DFT results

| Crystal | Space group | System | Functional | Remark | Result | experimental value |
|---|---|---|---|---|---|---|
| tetragonal K2TlVSe4 | I-42m, #121 | - | HSE12 | - | calculated min. direct gap 2.568 eV | - |
| Sr2CdSb2 | Cmc21 | (010) surface, 8.8 Å film | HSE06 | - | calculated min. direct gap 1.120 eV | - |
| rhombohedral MgZn4S4Te | R3m, #160 | - | HISS | - | calculated min. direct gap 1.652 eV; hole effective mass (harmonic mean over directions) 0.327 m_0 | - |
| trigonal Cs3Cl2Br | P-3m1, #164 | - | HISS | - | calculated min. direct gap 6.178 eV | - |
| BaSnF6 | Fm-3m | (001) surface, 9.1 Å film | HSE06 | - | calculated min. direct gap 7.731 eV | - |
| tetragonal PbZnO2 | P4mm, #99 | - | HSE06@PBE | - | calculated min. direct gap 1.970 eV | - |
| cubic CuZnAs (110) | F-43m, #216 | thickness t = 4.1 Å | PBEsol | doubtful: the gap is so narrow that the bands may be crossed or inverted | calculated min. direct gap 0.154 eV | - |
| rhombohedral Cs3K2AgSb2 (11-20) | R-3m, #166 | thickness t = 9.3 Å | HSE06 | - | calculated min. direct gap 0.626 eV | - |
| orthorhombic InSb3S6 | Cmc21, #36 | two-dimensional crystal, 2-layer | HSE06+D3 | - | calculated min. direct gap 2.125 eV | - |
| ordered Mg0.5Hg0.5S | - | (010) slab, slab thickness of about 9 Å, indexed in the ordered cell, Hg atoms nearest the surface replaced with Zn | HSE06 | - | calculated min. direct gap 2.912 eV | - |
| monoclinic InGa2Al3P6 (100) | C2, #5 | thickness t = 17.6 Å | N12-SX | - | calculated min. direct gap 1.925 eV | - |
| tetragonal ordered Mg0.6Hg0.4Se (100) | I-4m2, #119 | thickness t = 4.3 Å | HSE06 | - | calculated min. direct gap 2.365 eV | - |
| SrZrPdTe3 | P21/m | (010) surface, 8.2 Å film | PBEsol | - | calculated min. direct gap 0.460 eV | - |
| tetragonal Nb2Rh2InSb | I-42d, #122 | - | HSE06 | - | calculated min. direct gap 0.885 eV | - |
| monoclinic RuPSe (010) | P21/c, #14 | thickness t = 11.8 Å | sX-LDA | doubtful: the gap is so narrow that the bands may be crossed or inverted | calculated min. direct gap 0.671 eV | - |
| tetragonal CsNaHgTe2 (100) | I-4m2, #119 | thickness t = 4.8 Å | HISS+SOC | - | calculated min. direct gap 1.961 eV | - |
| orthorhombic ordered GeSe0.5Te0.5 | Pmc21, #26 | - | LDA | - | calculated min. direct gap 0.679 eV | - |
| rhombohedral IrF3 (iridium trifluoride) | R-3c, #167 | - | HSE06 | - | calculated min. direct gap 3.223 eV | - |
| monoclinic Sc2Se3 (scandium(III) selenide) | P21/m, #11 | (100) slab, thickness t = 13.0 Å | HISS | - | calculated min. direct gap 2.348 eV | bulk Sc2Se3 (Fddd): band gap = 2.13 eV |
| Ag2CdGeSe3Te | Cm | (010) surface, 4.2 Å film | r2SCAN | - | calculated min. direct gap 1.991 eV | - |
| orthorhombic InSbSe3 (100) | Pnma, #62 | thickness t = 5.0 Å | HSE06 | - | calculated min. direct gap 1.124 eV | bulk InSbSe3 (Pnma): band gap = 0.92 eV (optical measurement) |
| orthorhombic Na3BrI2 (001) | Immm, #71 | thickness t = 13.3 Å | HSEsol | - | calculated min. direct gap 4.060 eV | - |
| trigonal Zr2N2S (11-20) | P-3m1, #164 | thickness t = 5.4 Å | HSE06 | - | calculated min. direct gap 1.718 eV | - |
| tetragonal ordered Sr0.8Ca0.2Te (110) | I4/mmm, #139 | thickness t = 6.6 Å | LDA | - | calculated min. direct gap 2.251 eV | - |